DFT results

Ba2RbP5O15 in Pc
functional: r²SCAN0
a-axis length: 8.677 Å
cell length b: 7.307 Å
lattice parameter c: 13.899 Å
β: 128.45 °

antiferroelectric orthorhombic sodium metaniobate in Pbcm
functional: r²SCAN+D3
volume per atom: 11.7 Å3/atom
measured: volume 11.89 Å³/atom (diffraction)